DFT results

## Zr3Ti2S4Se6 (space group No. 156)
PBEsol results
mean density of states in a window of roughly ±0.4 eV centred on EF: 0.302 states/eV per atom

## Mg2Bi2S4IBr (space group Cm)
HSE06 results
remark: doubtful
direction-averaged hole mass mh (harmonic mean): 1.150 m_e

## Sc6Mg2C (space group No. 225)
HSE06 results
mean density of states in a window of roughly ±0.2 eV centred on EF: 0.541 states/eV per atom
shear modulus (VRH average): 41.79 GPa
VRH Young's modulus: 102.8 GPa
C11: 91.56 GPa
C12: 49.37 GPa
C44: 65.85 GPa

## TaRu5Si4 (space group P4/mmm), +0.75% biaxial strain in the (110) plane
GAM results
calculated bandgap energy: 0.0 eV

## PdV2SrSe8 (space group No. 147)
PBEsol results
remark: doubtful: the gap is so narrow that the bands may be inverted
direction-averaged hole mass mh (harmonic mean): 0.736 m_e

## PbSn4GeSi2 (space group No. 82)
vdW-DF-cx results
mean density of states in a window of roughly ±0.4 eV centred on EF: 0.092 states/eV per atom

## pyrite-type MgO2
GW (G0W0 from HSE06) results
calculated minimum direct band gap: 8.571 eV
experiment: MgO2 (Pa-3): optical gap = 4.41 eV (nanostructure, UV-Vis absorption)

## Al4Zn3Y (space group No. 123)
r2SCAN results
ΔEf: -0.3 eV atom⁻¹

## Pt3TaMg2 (space group No. 123)
r2SCAN results
length of lattice vector a: 2.895 Å
lattice constant c: 11.24 Å
mass per unit volume: 14.35 g/cc
average nearest-neighbour interatomic distance: 2.762 Å

## CrMo2Ti (space group No. 123)
PBEsol results
mean density of states in a window of roughly ±0.2 eV centred on EF: 0.760 states/eV per atom
Fermi velocity averaged over the Fermi surface: 5.231 10⁵ m/s
shear modulus (VRH average): 80.96 GPa
VRH Young's modulus: 216.9 GPa
C11: 376.7 GPa
C12: 166.4 GPa

## AlIr2Nb (space group No. 225)
LDA results
lowest zone-center optical phonon frequency (negative if imaginary): -123.7 cm⁻¹

## RuAl (space group No. 123)
r2SCAN results
mean density of states in a window of roughly ±0.4 eV centred on EF: 0.723 states/eV per atom
intraband plasma frequency ωp (isotropic average): 8.013 eV
basal-plane Drude plasma energy ħω_p: 8.004 eV
c-axis unscreened plasma energy: 8.033 eV
mean ρ0 × λ over crystal directions: 5.560 10⁻¹⁶ Ω m²
basal-plane ρλ: 5.566 10⁻¹⁶ Ω m²

## Ga2STe2 (space group No. 44), 2 GPa
r2SCAN results
volume per atom: 27 Å3/atom

## LaZr3 (space group P4/mmm)
r2SCAN+SOC results
mean density of states in a window of roughly ±0.2 eV centred on EF: 1.346 states/eV per atom
Fermi velocity averaged over the Fermi surface: 3.362 10⁵ m/s

## GaNbTiHf (space group No. 35)
BEEF-vdW results
volume per atom: 18 Å3/atom

## BeZn3Te4 (space group P-4m2)
HSE06 results
calculated minimum direct band gap: 2.676 eV

## CoVSi (space group No. 216)
HSE06 results
bulk elastic modulus: 220 GPa

## ScYCTe (space group No. 187)
MS1 results
ΔEf: -0.9 eV atom⁻¹

## Ga6Ba (space group No. 123)
PET-MAD-S 1.6 (machine-learned potential) results
C44: 20.83 GPa
isotropic Poisson ratio (VRH): 0.268
longitudinal sound velocity vl (polycrystalline): 3.788 km s⁻¹
aggregate shear-wave velocity VS: 2.132 km s⁻¹
elastic Debye temperature θD: 251.7 K

## Ga5N3P2 (space group No. 160)
PBEsol results
mean density of states in a window of roughly ±0.2 eV centred on EF: 0.051 states/eV per atom

## Mg2LaZn2 (space group I4/mmm), -3% biaxial strain in the (110) plane, other dimensions held
SevenNet-l3i5 (machine-learned potential) results
remark: without LO-TO splitting
top zone-centre optical mode: 260 cm⁻¹

## PbSnSr2Si (space group No. 6), +1.2% isotropic strain within the (010) plane
WC results
mean density of states in a window of roughly ±0.2 eV centred on EF: 0.459 states/eV per atom

## YSrNO (space group No. 123)
PBEsol results
lowest zone-center optical phonon frequency (negative if imaginary): -185.9 cm⁻¹

## Zn3CdS2Se2 (space group No. 38)
r2SCAN results
lowest zone-center optical phonon frequency (negative if imaginary): 42.71 cm⁻¹
directionally averaged lattice thermal conductivity κL at 300 K: 8.188 W/m·K
mean κ_lat of the monoisotopic crystal at T = 300 K: 8.452 W/m·K

## NbTa2B6 (space group No. 191)
mBEEF results
ΔEf: -0.6 eV atom⁻¹

## ZnCdK2P2 (space group No. 187)
LDA results
calculated bandgap energy: 0.3 eV

## WCd3N4 (space group No. 121)
PBEsol results
remark: doubtful
direction-averaged hole mass mh (harmonic mean): 0.832 m_e

## Sb4S5 (space group No. 4)
r2SCAN+D3(BJ) results
direction-averaged hole mass mh (harmonic mean): 1.490 m_e

## NiIr3Co (space group No. 8)
PET-OMat-S (machine-learned potential) results
ΔEf: 0.0 eV atom⁻¹

## MgAl2Ge2 (space group P-3m1)
SevenNet-0 (machine-learned potential) results
remark: without LO-TO splitting
top zone-centre optical mode: 249 cm⁻¹

## PdMn2Cr (space group No. 225)
WC results
mean density of states in a window of roughly ±0.2 eV centred on EF: 2.597 states/eV per atom
Fermi velocity averaged over the Fermi surface: 1.370 10⁵ m/s
spin polarisation near the Fermi level: 0.59 %
largest atomic spin magnetic moment: 3.483 μ_B

## GaCsAsH (space group No. 156)
PBE0-1/3 results
volume per atom: 25 Å3/atom